DFT results

| Compound | Space group | Case | Method | Remark | Result | expt. |
|---|---|---|---|---|---|---|
| tetragonal gallium aluminum antimonide (Ga<sub>2</sub>AlSb<sub>3</sub>) | I-4m2 | ε<sub>biax</sub> = -3% in the (001) plane, all other strains zero | MACE-MPA-0 (machine-learned potential) | - | lowest zone-centre optic mode frequency (negative when imaginary) 51.93 cm⁻¹ | - |
| InSe | - | sheet | GGA-PBE | - | hole conductivity effective mass (directional harmonic mean) 3.051 m0 | - |
| monoclinic Hf<sub>4</sub>CoCu intermetallic | C2/m | under uniaxial strain of +1.5% in the [010] direction | GGA-PBE | - | volume per atom 18.4 Å3/atom | - |
| orthorhombic cesium copper chloride (CsCuCl<sub>3</sub>) | C222<sub>1</sub> | - | MACE-MPA-0 (machine-learned potential) | - | enthalpy of formation -1.26 eV atom⁻¹ | - |
| monoclinic ordered In<sub>0.5</sub>Ga<sub>0.5</sub>P<sub>0.5</sub>As<sub>0.5</sub> | Pm | - | HSE06@PBE | - | theoretical smallest direct gap 0.996 eV | - |
| niobium selenide (NbSe<sub>2</sub>) | - | 2D slab, +1.5% in-plane uniaxial strain perpendicular to the shortest lattice vector | optB88-vdW | - | lowest zone-centre optic mode frequency (negative when imaginary) 121.1 cm⁻¹ | - |
| ZrTe2 | - | sheet, on the lattice of TiTe2 | revPBE | - | electron work function 4.36 eV | - |
| tin sulfide (SnS<sub>2</sub>) | - | 2D slab | PBE+D3(BJ) | without LO-TO splitting | highest phonon wavenumber at q = 0 (without LO–TO splitting) 360 cm⁻¹ | - |
| orthorhombic IrCu<sub>3</sub> intermetallic | Cmmm | - | MACE-MPA-0 (machine-learned potential) | - | bulk modulus B 179 GPa | - |
| cubic zirconium nitride (ZrN) | Fm-3m | keeping the TiN lattice | GGA-PBE | without LO-TO splitting | highest phonon wavenumber at q = 0 (without LO–TO splitting) 712 cm⁻¹ | - |
| orthorhombic LiBiTeO<sub>6</sub> | Imma | ε<sub>biax</sub> = +1.5% in the (001) plane | PET-OMat-S+D3(BJ) (machine-learned potential) | - | E(ε) − E(0) 3.831 meV atom⁻¹; mean in-plane stress σ<sub>∥</sub> (positive = tensile) 2.500 GPa | - |
| ordered W<sub>0.5</sub>Mo<sub>0.5</sub>O<sub>3</sub> | - | 2D slab, +3% equibiaxial in-plane strain | HSE06@PBE | - | theoretical energy band gap 3.58 eV | - |
| trigonal Se | P3<sub>1</sub>21 | at 1 GPa | MACE-MPA-0 (machine-learned potential) | doubtful: the reference from which the result counts may be unsound | enthalpy with the C2/m phase taken as zero -140.7 meV atom⁻¹ | - |
| NbNi | P-6m2 | - | GGA-PBE | - | theoretical energy band gap 0.00 eV | - |
| orthorhombic SrPbAsBr | Pmm2 | - | PBE+D3 | - | enthalpy of formation -0.88 eV atom⁻¹ | - |
| monoclinic ordered W<sub>0.25</sub>Mo<sub>0.75</sub>S<sub>0.5</sub>Se<sub>1.5</sub> | Cm | ε<sub>biax</sub> = -4.5% in the (100) plane | PBE+D3(BJ) | doubtful | average electron effective mass 0.40 m0 | - |
| GeHf5N8 | R-3m | - | PET-OMat-S (machine-learned potential) | - | volume per atom 12.9 Å3/atom | - |
| NiIn3 | Immm | - | MACE-MPA-0 (machine-learned potential) | without LO-TO splitting | highest phonon wavenumber at q = 0 (without LO–TO splitting) 193 cm⁻¹ | - |
| tetragonal CaLiBi intermetallic | P4/nmm | - | PET-OMat-S (machine-learned potential) | without LO-TO splitting | highest phonon wavenumber at q = 0 (without LO–TO splitting) 346 cm⁻¹ | - |
| tetragonal ordered SrZr<sub>0.5</sub>Ti<sub>0.5</sub>O<sub>3</sub> | P4mm | - | rigid-ion Morse (force field) | doubtful | total-energy difference E − E_I4/m 23.54 meV atom⁻¹ | - |
| 1T-Li<sub>2</sub>MnO<sub>2</sub> | - | under uniaxial strain of +0.5% in the [0001] direction | GGA-PBEsol | - | volume per atom 9.1 Å3/atom | unstrained Li2MnO2 (P-3m1): volume 9.38 Å³/atom (diffraction) |
| orthorhombic chromium oxide (CrO<sub>3</sub>) | Ama2 | ε<sub>biax</sub> = -2.4% in the (001) plane | HSE | - | theoretical smallest direct gap 3.364 eV | unstrained CrO3 (Ama2): band gap 2.0 eV |
| tungsten sulfide (WS<sub>2</sub>) | - | 2D slab, +2% equibiaxial in-plane strain | WC | without LO-TO splitting | highest phonon wavenumber at q = 0 (without LO–TO splitting) 426 cm⁻¹ | - |
| Na2Nb2O3S3 | R3 | - | r²SCAN | - | volume per atom 16.6 Å3/atom | - |